PBE+U predicts that Pb3SnTi2O9 [P4/mmm, tetragonal] has a frequency of the lowest Γ-point optical mode (negative values denote imaginary frequencies) of -144.1 cm^-1.
GGA-PBE gives Mg6SiSnGe [Imm2, orthorhombic] (+1.6% (010) biaxial strain) a distance from Ge to its farthest first-shell neighbor of 2.838 angstrom and a lattice strain perpendicular to the (010) planes of -0.808 %.
GGA-PBEsol predicts that Sr4IBr7 [Cm] has a volume per atom of 37.9 Å³/atom.
optB86b-vdW gives a two-dimensional (2D) nanosheet of TaMoS4 (isotropic in-plane strain of -0.8%) a work function φ of 6.08 eV.
PET-OMat-S (machine-learned potential) gives SnSi4CGe4 [R3m, rhombohedral] (under an applied pressure of 6 GPa) a volume per atom of 19.3 Å³/atom.
MS2 predicts that Ga5Al3N8 [Cm] (Cm order with 50% unlike pairs) (remark: doubtful: it includes the strain energy of another functional's geometry) has a total energy with respect to the P3m1-ordered phase of -2.241 meV/atom.
PW91 gives a sheet of Sc2In2SeTe5 a theoretical lowest direct bandgap of 0.384 eV.
PBE+D3(BJ) gives ZrSnAs2I2 [P2/m, monoclinic] (+1% (100) biaxial strain) a unit-cell parameter a of 6.514 angstrom, a unit cell dimension b of 3.939 angstrom, a lattice parameter c of 6.963 angstrom, a crystallographic density D_x of 5.704 g/cc, an average nearest-neighbor distance ⟨d_NN⟩ of 2.765 angstrom and a minimum distance from Zr to its nearest neighbors of 2.725 angstrom.
DFT-LDA gives Pt2Mo-type VNi2 [Immm, orthorhombic] (-0.5% (100) biaxial strain) a volume per atom of 10.6 Å³/atom. Measurements on unstrained VNi2 (Immm) find a volume of 11.57 Å³/atom (diffraction).
r²SCAN predicts that SrZnOTe [Cmcm, orthorhombic] has a reciprocal of the direction-averaged inverse hole effective mass of 0.382 m₀.
PET-OMat-S (machine-learned potential) predicts that LiDyPd4 [F-43m, cubic] (-1.5% (001) biaxial strain) has an E_strain of 3.039 meV/atom and a mean in-plane stress (negative in compression) of -1.904 GPa.
PET-OMat-S (machine-learned potential) predicts that PbCd2Te3 [P3m1, trigonal] has a C11 of 36.60 GPa, a C12 of 26.06 GPa, a C13 of 21.04 GPa, a C33 of 49.41 GPa and a C44 of -9.31 GPa.